1. HgCaAs (space group P6_3/mmc): PET-MAD-S 1.6 (machine-learned potential) E_f -0.60 eV per atom
2. ordered In0.75Ga0.25N (space group Pm), (001) plane strained biaxially by +1%: PBEsol+D3(BJ) cell volume per atom 14.5 A^3/atom
3. Al3SbP2 (space group Cc): DFT (LDA) (remark: doubtful) directional harmonic mean hole mass ⟨1/m_h*⟩⁻¹ 0.320 m_e
4. rhombohedral TiBaO3, (0001) plane strained biaxially by -2%: GW (G0W0 from PBEsol) calculated minimum vertical band gap 4.412 eV [lab value: unstrained TiBaO3 (tetragonal, P4mm): smallest direct gap = 3.05 eV (single crystal, 298 K, from k^2 extrapolation, optical absorption edge)]
5. half-Heusler ScAuSn (space group F-43m), +3% uniaxial strain along [001]: CHGNet 0.3.0+D3(BJ) (machine-learned potential) (remark: without LO-TO splitting) highest-frequency Γ mode without LO–TO splitting 136 1/cm
6. α-Cr2O3, (10-10) plane strained biaxially by +2%: r2SCAN+rVV10 net spin moment 0.00 μB per atom
7. GeSiO4 (space group C2221): DFT-PBE static ε_r 4.8
8. In4C2Ge (space group R3m), pressure: 2 GPa: DFT (LDA) calculated band gap 0.00 eV
9. TiW3NbN5 (space group P3m1): MACE-MPA-0 (machine-learned potential) min. optical phonon freq. at Γ (imag. as negative) 69.86 1/cm
10. 2H-AlP, +2% [1-100] uniaxial strain: GW (G0W0 from PBE) calculated band gap 2.55 eV [lab value: unstrained AlP (phase not stated): band gap = 2.45 eV (approximate)]
11. Fe4Ru4La3B6 (space group Fmm2): SevenNet-0 (machine-learned potential) E_f -0.42 eV per atom
12. NbO2 (space group C2/m), +1.2% biaxial strain in the (100) plane: DFT-r2SCAN longest center-to-vertex distance in the Nb coordination polyhedron 2.526 angstrom, (100) out-of-plane strain -1.236 %
13. C (space group Fd-3m), (110) plane strained biaxially by +1%: PBEsol+D3(BJ) (remark: without LO-TO splitting) highest-frequency Γ mode without LO–TO splitting 1311 1/cm [lab value: unstrained C (diamond, Fd-3m): highest zone-centre phonon = 1332 cm⁻¹ (single crystal, Raman)]
14. ordered Sn0.5Ge0.5S0.5Se0.5 (space group P3m1): DFT (LDA) single-crystal elastic constant C44 18.38 GPa, isotropic Poisson ratio (VRH) 0.282, aggregate compressional wave velocity V_P 3.186 km s⁻¹, transverse wave speed c_T in a polycrystalline solid 1.754 km s⁻¹, θ_D from elastic constants 203.3 K
15. IrPtSi (space group F-43m): DFT-PBE E_f -0.05 eV per atom
16. ZnCu2Li (space group P4/mmm): DFT-PBE (remark: without LO-TO splitting) highest-frequency Γ mode without LO–TO splitting 420 1/cm
17. NiCoOsSi6 (space group P3m1): DFT-PBEsol cell volume per atom 13.6 A^3/atom
18. MgCd3Te4 (space group P3m1): revPBE single-crystal elastic constant C33 48.07 GPa, single-crystal elastic constant C44 8.45 GPa
19. Cd2Zn3S4Se (space group R3m), at 1 GPa: WC directional harmonic mean hole mass ⟨1/m_h*⟩⁻¹ 0.327 m_e
20. Sn2Mg2GeO8 (space group C2/m): TPSS E_f -2.01 eV per atom
21. AlGaAs2 (space group P3m1), on the lattice of AlGaP2: GW (G0W0 from LDA) calculated minimum vertical band gap 1.942 eV
22. GaInO3 (space group R32), (0001) plane strained biaxially by -2%: DFT-PBEsol strain energy E_s 11.17 meV/atom, average of the two in-plane principal stresses (tension taken as positive) -7.837 GPa
23. PtPb3Se2Te2 (space group Pm): DFT-r2SCAN E_f -0.42 eV per atom
24. HfAl2SrO6 (space group R32): RPBE E_f -2.79 eV per atom
25. InSbTe3 (space group R3m), keeping the BiSbTe3 lattice: PBE+D3(BJ) mean nearest-neighbor separation 3.005 angstrom, In-site bond length averaged over the 6 nearest neighbours 3.038 angstrom
26. ordered Cd0.5Zn0.5S0.5Se0.5 (space group P3m1), pressure: 4 GPa: HSE06@PBE calculated band gap 1.65 eV [lab value: Cd0.5Zn0.5S0.5Se0.5 (wurtzite, P63mc): band gap = 2.45 eV (film, 300 K, optical transmission)]
27. trigonal BaSi2 (space group P-3m1): DFT (LDA) electronic density of states near the Fermi level (within about 0.2 eV) 0.370 states/eV per atom
28. Al2Ga3InSb6 (space group Cm), -2.4% [010] uniaxial strain: PET-MAD-S 1.6 (machine-learned potential) cell volume per atom 29.7 A^3/atom
29. InAlSb2 (space group R3m), at 8 GPa: HSE06@PBE calculated minimum vertical band gap 1.702 eV
30. HfZrCN (space group P2/m): DFT-PBEsol unit-cell edge length a 5.619 angstrom, unit-cell parameter b 3.241 angstrom, c-axis length 5.620 angstrom, density 10.18 g/cm³, mean nearest-neighbor separation 2.289 angstrom, ∠(a, c) of the conventional cell 109.5 deg
31. AlCuAgNi (space group F-43m): EAM (force field) (remark: without LO-TO splitting) highest-frequency Γ mode without LO–TO splitting 243 1/cm
32. tetragonal BaO2 (space group I4/mmm): GW (G0W0 from PBE) calculated band gap 3.97 eV